formula & space group & case & method & remark & result & experiment \\
\hline
A15 Nb₃Ga & - & - & PBEsol & - & calculated density 8.630 g/cm3; average nearest-neighbor distance 2.635 Å; a 5.118 Å; average distance from the Nb site to its 14 nearest neighbors 2.974 Å & a = 5.163 Å \\
CoPt2NiSi4 & Pm & - & MACE-MPA-0 (machine-learned potential) & without LO-TO splitting & maximum zone-center phonon frequency (no LO-TO splitting) 391 cm⁻¹ & - \\
SiO2 & Pna21 & +3% uniaxial strain along [001], other dimensions held & PW91 & - & mh* (harmonic average over directions) 2.323 mₑ & - \\
Y₄MgZnS₈ & F4̄3m, #216 & -0.75% [111] uniaxial strain & MACE-MPA-0 (machine-learned potential) & - & strain energy per atom 0.312 meV/atom; σ_uniaxial (tensile > 0) -0.541 GPa & - \\
SnPbSSe & - & 2D form, in-plane εxx = εyy = -1.5% & HSE06@PBE & doubtful & CBM depth below vacuum 3.11 eV & - \\
Ge₂Bi₂Te₅ & R3m, #160 & (0001) plane strained biaxially by +1% & rev-vdW-DF2 & - & ε⊥ (normal to the (0001) plane) -0.871 % & - \\
W3MoSi8 & P2/m & - & PET-OMat-S (machine-learned potential) & - & E_f -0.37 eV per atom & - \\
LiTaO3 & R-3c & +2% uniaxial strain along [0001] & CHGNet 0.3.0 (machine-learned potential) & - & cell volume per atom 11.1 Å3/atom & unstrained LiTaO3 (R3c): volume = 10.56 Å³/atom (diffraction) \\
WMo₃S₈ & Pmm2, #25 & (010) in-plane biaxial strain of +3%, no out-of-plane cell relaxation & PBE+D3(BJ) & - & calculated smallest direct gap 1.134 eV & - \\
Au2Bi5 & I4/mmm & at 8 GPa & PBE & - & DOS within ~0.2 eV of EF 0.514 states/eV per atom & - \\
Ga2AlP2As & P3m1 & on the lattice of In2AlP2As & HSE03 & - & calculated smallest direct gap 0.782 eV & - \\
Sc2GaN3 & Immm & - & PBEsol & - & cell volume per atom 10.6 Å3/atom & - \\